IrCaSi₃ in I4mm, tetragonal by PBEsol => elastic stiffness constant C33 210.9 GPa, elastic stiffness constant C44 53.19 GPa, Poisson's ratio from the Hill-averaged bulk and shear moduli 0.328, aggregate compressional wave velocity VP 5.444 km s⁻¹, isotropic aggregate VS 2.755 km s⁻¹, θD from the mean sound velocity 356.6 K [experiment: Debye temperature 314 K (noncentrosymmetric tetragonal, CeIrSi3 structure type, single crystal, calorimetric, specific heat)]
ordered Ga₀.₂₅Al₀.₇₅N in P4̄m2, tetragonal by PBEsol => elastic stiffness constant C33 278.8 GPa, elastic stiffness constant C44 171.4 GPa, Poisson's ratio from the Hill-averaged bulk and shear moduli 0.257, Vickers hardness (empirical model) 17.43 GPa, aggregate compressional wave velocity VP 9.375 km s⁻¹, isotropic aggregate VS 5.365 km s⁻¹
Al₂InN₃ in P3m1, trigonal, +1.5% isotropic strain within the (0001) plane by PBEsol => elastic stiffness constant C33 353.6 GPa, elastic stiffness constant C44 71.36 GPa, E_strained − E_unstrained 5.815 meV atom⁻¹, mean in-plane normal stress in the tension-positive convention 5.308 GPa, Poisson's ratio from the Hill-averaged bulk and shear moduli 0.275, aggregate compressional wave velocity VP 7.559 km s⁻¹
ordered Hf₀.₇₅Zr₀.₂₅N in P6̄m2, hexagonal by PBEsol => elastic stiffness constant C33 561.7 GPa, elastic stiffness constant C44 136.4 GPa, Poisson's ratio from the Hill-averaged bulk and shear moduli 0.243, aggregate compressional wave velocity VP 6.398 km s⁻¹, isotropic aggregate VS 3.730 km s⁻¹, θD from the mean sound velocity 545.6 K
AlMoTiC in P6₃mc, hexagonal by PBEsol => elastic stiffness constant C33 314.2 GPa, elastic stiffness constant C44 141.3 GPa, Poisson's ratio from the Hill-averaged bulk and shear moduli 0.205, aggregate compressional wave velocity VP 7.777 km s⁻¹, isotropic aggregate VS 4.736 km s⁻¹, θD from the mean sound velocity 659.3 K
V₃S₂ in R32, rhombohedral by PBEsol => elastic stiffness constant C33 300.2 GPa, elastic stiffness constant C44 58.54 GPa, Poisson's ratio from the Hill-averaged bulk and shear moduli 0.381, aggregate compressional wave velocity VP 6.566 km s⁻¹, isotropic aggregate VS 2.880 km s⁻¹, θD from the mean sound velocity 403.2 K
AuCu2In in P3m1 by PBEsol => elastic stiffness constant C33 167.9 GPa, elastic stiffness constant C44 34.51 GPa, Drude ħω_p (rms average over x, y and z) 6.612 eV, free-carrier plasma energy in the ab plane 6.337 eV, ωp ∥ c 7.132 eV, orientation-averaged ρλ product 11.72 10⁻¹⁶ Ω m²
TlCu₂S₂ in I4/mmm, tetragonal by PBEsol => elastic stiffness constant C33 68.33 GPa, elastic stiffness constant C44 16.40 GPa, Poisson's ratio from the Hill-averaged bulk and shear moduli 0.316, aggregate compressional wave velocity VP 3.324 km s⁻¹, isotropic aggregate VS 1.725 km s⁻¹, θD from the mean sound velocity 218.2 K
O3-RhNaO₂ in R3̄m, rhombohedral by PBEsol => elastic stiffness constant C33 163.2 GPa, elastic stiffness constant C44 56.27 GPa, Poisson's ratio from the Hill-averaged bulk and shear moduli 0.272, aggregate compressional wave velocity VP 6.034 km s⁻¹, isotropic aggregate VS 3.377 km s⁻¹, θD from the mean sound velocity 507.7 K
LaSi₂Ge₂ in P3̄m1, trigonal by PBEsol => elastic stiffness constant C33 112.1 GPa, elastic stiffness constant C44 63.27 GPa, Drude ħω_p (rms average over x, y and z) 5.505 eV, free-carrier plasma energy in the ab plane 5.765 eV, ωp ∥ c 4.945 eV, orientation-averaged ρλ product 11.49 10⁻¹⁶ Ω m²
AlIn₂N₂As in I4̄m2, tetragonal by PBEsol => elastic stiffness constant C33 111.6 GPa, elastic stiffness constant C44 26.70 GPa, Poisson's ratio from the Hill-averaged bulk and shear moduli 0.379, Vickers hardness (empirical model) 4.384 GPa, aggregate compressional wave velocity VP 5.011 km s⁻¹, isotropic aggregate VS 2.212 km s⁻¹
HfTi₂C₂N in I4mm, tetragonal by r2SCAN => elastic stiffness constant C33 571.8 GPa, elastic stiffness constant C44 201.3 GPa, Drude ħω_p (rms average over x, y and z) 5.062 eV, free-carrier plasma energy in the ab plane 4.934 eV, ωp ∥ c 5.308 eV, orientation-averaged ρλ product 12.90 10⁻¹⁶ Ω m²
ordered In₀.₅Ga₀.₅N in R3̄m, rhombohedral, +3% strain applied along the [0001] axis by PBEsol => elastic stiffness constant C33 397.2 GPa, elastic stiffness constant C44 91.09 GPa, E_strained − E_unstrained 11.04 meV atom⁻¹, uniaxial stress (tension positive) 11.25 GPa, Poisson's ratio from the Hill-averaged bulk and shear moduli 0.297, aggregate compressional wave velocity VP 6.136 km s⁻¹
NiCu2Ag in P4/mmm by LDA => elastic stiffness constant C33 216.9 GPa, elastic stiffness constant C44 93.86 GPa, Poisson's ratio from the Hill-averaged bulk and shear moduli 0.359, aggregate compressional wave velocity VP 5.078 km s⁻¹, isotropic aggregate VS 2.382 km s⁻¹, θD from the mean sound velocity 348.9 K
Nb2TaRu3 in P4/mmm by r2SCAN => elastic stiffness constant C33 322.2 GPa, elastic stiffness constant C44 52.09 GPa, Drude ħω_p (rms average over x, y and z) 5.344 eV, free-carrier plasma energy in the ab plane 5.549 eV, ωp ∥ c 4.909 eV, orientation-averaged ρλ product 7.871 10⁻¹⁶ Ω m²
TiWHfC₃ in P3m1, trigonal by PBEsol => elastic stiffness constant C33 535.4 GPa, elastic stiffness constant C44 233.7 GPa, Drude ħω_p (rms average over x, y and z) 4.326 eV, free-carrier plasma energy in the ab plane 4.365 eV, ωp ∥ c 4.245 eV, orientation-averaged ρλ product 14.59 10⁻¹⁶ Ω m²
Be in P63/mmc by PBEsol => elastic stiffness constant C33 380.1 GPa, elastic stiffness constant C44 165.4 GPa, Poisson's ratio from the Hill-averaged bulk and shear moduli 0.053, aggregate compressional wave velocity VP 13.27 km s⁻¹, isotropic aggregate VS 9.118 km s⁻¹, θD from the mean sound velocity 1487 K [experiment: C33 336.4 GPa (single crystal, 298 K, adiabatic), C44 163 GPa (single crystal), Poisson's ratio 0.05 (isotropic), longitudinal speed of sound 12890 m/s (293 K), transverse speed of sound 8880 m/s, or 8.88 km/s (293 K), Debye temperature 1440 K (hcp, low-temperature value)]
NbVC in P3m1, trigonal, same cell size and shape as TaNbC by PBEsol => elastic stiffness constant C33 238.7 GPa, elastic stiffness constant C44 33.90 GPa, Drude ħω_p (rms average over x, y and z) 2.314 eV, orientation-averaged ρλ product 25.81 10⁻¹⁶ Ω m², in-plane ρλ product 27.00 10⁻¹⁶ Ω m², Poisson's ratio from the Hill-averaged bulk and shear moduli 0.283
HfZr₂C₃ in I4/mmm, tetragonal by PBEsol => elastic stiffness constant C33 514.6 GPa, elastic stiffness constant C44 159.9 GPa, Poisson's ratio from the Hill-averaged bulk and shear moduli 0.207, aggregate compressional wave velocity VP 7.386 km s⁻¹, isotropic aggregate VS 4.489 km s⁻¹, θD from the mean sound velocity 635.2 K
PdK₂Br₄ in P4/mmm, tetragonal by PBEsol => elastic stiffness constant C33 20.36 GPa, elastic stiffness constant C44 6.10 GPa, Poisson's ratio from the Hill-averaged bulk and shear moduli 0.260, aggregate compressional wave velocity VP 2.447 km s⁻¹, isotropic aggregate VS 1.394 km s⁻¹, θD from the mean sound velocity 143.6 K
TiHf₂C₂N in P3̄m1, trigonal by PBEsol => elastic stiffness constant C33 513.5 GPa, elastic stiffness constant C44 208.2 GPa, Drude ħω_p (rms average over x, y and z) 5.157 eV, free-carrier plasma energy in the ab plane 5.670 eV, ωp ∥ c 3.938 eV, orientation-averaged ρλ product 14.96 10⁻¹⁶ Ω m²
α-BeSO₄, -2% isotropic strain within the (001) plane by PBEsol => elastic stiffness constant C33 104.3 GPa, elastic stiffness constant C44 37.68 GPa, E_strained − E_unstrained 1.741 meV atom⁻¹, mean in-plane normal stress in the tension-positive convention -0.942 GPa, Poisson's ratio from the Hill-averaged bulk and shear moduli 0.130, aggregate compressional wave velocity VP 5.679 km s⁻¹
La₂S₃ in P3̄m1, trigonal by PBEsol => elastic stiffness constant C33 56.66 GPa, elastic stiffness constant C44 41.08 GPa, Poisson's ratio from the Hill-averaged bulk and shear moduli 0.342, aggregate compressional wave velocity VP 4.319 km s⁻¹, isotropic aggregate VS 2.115 km s⁻¹, θD from the mean sound velocity 240.0 K [experiment: La2S3 (γ, Th3P4-defect structure, I-43d): Debye temperature 285 K]
wurtzite BP by PBEsol => elastic stiffness constant C33 464.6 GPa, elastic stiffness constant C44 133.7 GPa, Poisson's ratio from the Hill-averaged bulk and shear moduli 0.135, Vickers hardness (empirical model) 24.72 GPa, aggregate compressional wave velocity VP 11.37 km s⁻¹, isotropic aggregate VS 7.382 km s⁻¹ [experiment: BP (F-43m): Poisson's ratio 0.19; BP (sphalerite, F-43m): microindentation hardness 37 GPa (low-temperature form)]